{"compound": "NaBiF4 (sodium bismuth tetrafluoride)", "space_group": "P4/mmm", "method": "hybrid DFT (HSE06)", "calculated band gap [eV]": 5.1}
{"compound": "KBBr4", "space_group": "I41/a", "method": "r²SCAN+rVV10", "calculated band gap [eV]": 4.4}
{"compound": "Ti4Tc", "space_group": "I4/m", "method": "DFT (r2SCAN)", "calculated band gap [eV]": 0.0}
{"compound": "PdPtP4", "space_group": "P-1", "method": "DFT (r2SCAN)", "calculated band gap [eV]": 0.0}
{"compound": "PtRhSeBr5", "space_group": "P-1", "method": "hybrid DFT (HSE06)", "calculated band gap [eV]": 1.7}
{"compound": "K2NaBF6", "space_group": "Fm-3m", "method": "hybrid DFT (HSE06)", "calculated band gap [eV]": 9.2}
{"compound": "PbTi4Cl4", "space_group": "P-3m1", "method": "optB86b-vdW", "calculated band gap [eV]": 0.0}
{"compound": "NaCd4As3", "space_group": "P4/mmm", "method": "DFT (r2SCAN)", "calculated band gap [eV]": 0.0}
{"compound": "SnWO4 (tin(II) tungstate)", "space_group": "I4_1/a", "method": "hybrid DFT (HSE06)", "calculated band gap [eV]": 3.0, "measured": "SnWO4 (β, cubic, P213): band gap 2.6 eV"}
{"compound": "AgBe2InTe4", "space_group": "I-4", "method": "DD-r²SCANH with spin-orbit coupling", "calculated band gap [eV]": 1.5}
{"compound": "HgO", "space_group": "C2/c", "method": "hybrid DFT (HSE06)", "calculated band gap [eV]": 2.5, "measured": "HgO (Pnma): band gap 2.2 eV (at an unstated temperature)"}
{"compound": "CsSbSe2", "space_group": "C2/c", "method": "G0W0 with spin-orbit coupling", "calculated band gap [eV]": 2.7}
{"compound": "BaCu9P2", "space_group": "I4/mmm", "method": "DFT (r2SCAN)", "calculated band gap [eV]": 0.0}
{"compound": "(NH4)3Si4H8Cl3", "space_group": "P2", "method": "r²SCAN+rVV10", "calculated band gap [eV]": 3.3}
{"compound": "Y2GeBr2", "space_group": "R-3m", "method": "hybrid DFT (HSE06)", "calculated band gap [eV]": 0.6}
{"compound": "MgHg2TeO6", "space_group": "R-3", "method": "hybrid DFT (HSE06)", "calculated band gap [eV]": 2.1}